Simulation summary

| Compound | Space group | Case | Theory | Remark | Result | expt. |
|---|---|---|---|---|---|---|
| ordered Sn0.5Si0.5Ge2N4 | Pm | - | HSE | - | bulk modulus B 167 GPa | - |
| B2GaO6Sr | R-3 | under biaxial strain of -1% in the (0001) plane | PET-OMat-S (machine-learned potential) | - | lowest zone-centre optic mode frequency (negative when imaginary) 122.1 cm⁻¹ | - |
| O3PbTi | Imma | - | HSE | - | calculated band gap E_g 2.91 eV | - |
| CsCuF5 | Immm | - | PET-MAD-S 1.6 (machine-learned potential) | - | bulk modulus B 27 GPa | - |
| Sc2ZnAl3 | R-3m | +0.75% biaxial strain in the (0001) plane | HSE | - | V/N 18.0 Å^3/atom | - |
| CuSbSn2 | R-3m | - | r²SCAN | doubtful | ω_p (basal plane) 7.504 eV | - |
| NiAs-type CoSb | - | - | PET-OMAD-S (machine-learned potential) | without LO-TO splitting | highest Γ-point phonon frequency 271 cm⁻¹ | - |
| Ag2CuPd5 | I4/mmm | - | HSE | - | calculated band gap E_g 0.00 eV | - |
| HfNO2Y | I212121 | - | LAK | doubtful: it includes the strain energy of another functional's geometry | E_f -3.14 eV per atom | - |
| InGa2P2As | I-4m2 | - | DD-RSH-CAM | - | calculated band gap E_g 1.51 eV | - |
| AgBaP | P-6m2 | -4.5% axial strain in the [0001] direction | LDA | - | calculated band gap E_g 0.00 eV | - |
| B2C8HgN8 | P-3m1 | - | HSE06+D3(BJ) | - | V/N 16.5 Å^3/atom | - |
| zircon-type O4SiZr | - | under biaxial strain of +1% in the (110) plane | HSE | - | calculated band gap E_g 6.41 eV | unstrained O4SiZr (I41/amd): band gap = 7.1 eV (estimate from synchrotron-excited luminescence spectra) |
| Ca4SrO5 | I4/m | - | SOGGA | - | calculated lowest direct bandgap 3.421 eV | - |
| Lu2O7Si2 | P21/c | - | r²SCAN | - | average nearest-neighbor distance at the 6-coordinate Lu site 2.228 angstrom | - |
| CN2Nb4 | I-4m2 | - | PET-MAD-S 1.6 (machine-learned potential) | - | isotropic shear modulus μ (Hill approximation) 99.38 GPa; E_Hill 261.7 GPa; elastic stiffness constant C11 480.7 GPa; elastic stiffness constant C12 118.5 GPa; elastic stiffness constant C13 135.9 GPa; elastic stiffness constant C33 403.5 GPa | - |
| IrPd | P-6m2 | - | RPA@r2SCAN | - | E_f 0.15 eV per atom | - |
| AgAlSe2 | P3m1 | -1% biaxial strain in the (0001) plane | B3PW91 | - | calculated lowest direct bandgap 2.172 eV | unstrained AgAlSe2 (I-42d): band gap = 2.55 eV |
| Ir2La2Ni | Immm | - | PET-OMat-S (machine-learned potential) | - | lowest zone-centre optic mode frequency (negative when imaginary) 60.50 cm⁻¹ | - |
| AgLi2PS2Se2 | Fmm2 | - | HSE | doubtful: it includes the strain energy of another functional's geometry | mixing enthalpy with respect to I-42m Li2AgPS4 and I-42m Li2AgPSe4 4.714 meV per atom | - |
| Br2Se2Zr | C2/m | under biaxial strain of -2.4% in the (001) plane | HSE06+D3 | - | V/N 27.5 Å^3/atom | - |
| V6Cr3Mo | Amm2 | - | r²SCAN | - | V/N 12.8 Å^3/atom | - |
| Ag3NO3S | R3c | - | GGA-PBEsol | - | V/N 14.1 Å^3/atom | Ag3NO3S (P213): volume = 15.58 Å³/atom (diffraction) |
| tetragonal FeSi2 | - | +2% axial strain in the [001] direction | r²SCAN | - | average DOS within approximately ±0.2 eV of the Fermi level 0.383 states/eV per atom; Fermi velocity averaged over the Fermi surface 2.631 10⁵ m/s; strain energy per atom 6.562 meV per atom; applied uniaxial stress (σ > 0 for tension) 8.504 GPa | - |
| La5Te | P4/mmm | - | AM05 | doubtful: it includes the strain energy of another functional's geometry | E_f -0.41 eV per atom | - |
| InNb6Ti | Pm-3 | - | HSE | - | average DOS within approximately ±0.2 eV of the Fermi level 0.954 states/eV per atom | - |
| Au2In2SbSn | R3m | - | HSE03 | - | average DOS within approximately ±0.2 eV of the Fermi level 0.333 states/eV per atom | - |
| Pb5C4Ge | I-4m2 | - | PET-MAD-S 1.6 (machine-learned potential) | without LO-TO splitting | highest Γ-point phonon frequency 482 cm⁻¹ | - |
| ordered Ge0.5Si0.5C | P-4m2 | at 10 gigapascals | r²SCAN | - | volume strain ε_V -4.286 % | - |
| Al2N3Sc | P-6m2 | +0.75% axial strain in the [1-100] direction | r²SCAN | - | V/N 11.1 Å^3/atom | - |
| RbScSe2 | R-3m | - | r2SCANh | - | calculated band gap E_g 2.32 eV | - |
| HfZrRu2Sb2 | P-4m2 | - | vdW-DF3-opt1 | - | V/N 20.6 Å^3/atom | - |